Calculated properties

Crystal; Symmetry; System; Functional; Remark; Calculated smallest direct gap [eV]; experimental value
2H-AlP; -; (10-10) surface, t_film = 10.0 Å; LDA; -; 1.911; bulk AlP (zincblende, F-43m): smallest direct gap = 3.63 eV (4 K, optical)
α-quartz SiO2; -; (0001) surface, t_film = 5.5 Å; GGA-PBE; -; 3.547; bulk SiO2 (P42/mnm): optical gap = 8.75 eV (single crystal, 290 K, optical absorption threshold)
MgS; P63mc; (10-10) surface, 10.3 Å film; GGA-PBEsol; -; 2.727; -
Sc3InAlN5; Imm2, no. 44; (0 1 0) surface, t_film = 9.0 Å; HSE; -; 2.094; -
GeBi2Te4; R3m, no. 160; -; HSE; doubtful: the step to a band edge, which was taken from another method's bands, may not hold here; 0.429; GeBi2Te4 (R-3m): band gap = 0.2 eV (0 K)
ordered K0.4Na0.6Cl; I4/mmm, no. 139; (1 0 0) surface, t_film = 4.2 Å; r²SCAN0+D4; -; 6.990; -
SnGeSi4; Imm2, no. 44; -; GGA-PBEsol; doubtful: the gap is so narrow that the bands may be crossed or inverted; 0.306; -
As2Te3; C2/m; sheet, 4 layers; r²SCAN+D3(BJ); -; 0.578; bulk As2Te3 (C2/m): band gap = 1.0 eV (298 K)
delafossite LaCuO2; R-3m, no. 166; (11-20) surface, t_film = 3.8 Å; HSE; -; 3.722; -
CdHgSSe; R3m, no. 160; (11-20) surface, t_film = 4.2 Å; HSEsol; -; 2.387; -
ordered Mg0.5Zn0.5O; R3m, no. 160; (11-20) surface, t_film = 4.8 Å; HSE03; -; 3.308; Mg0.5Zn0.5O (alloy, P63mc): band gap = 4.5 eV (film)
AgSbBr4; P2/m, no. 10; isolated sheet, layer count 1; PBE0@PBE; -; 3.450; -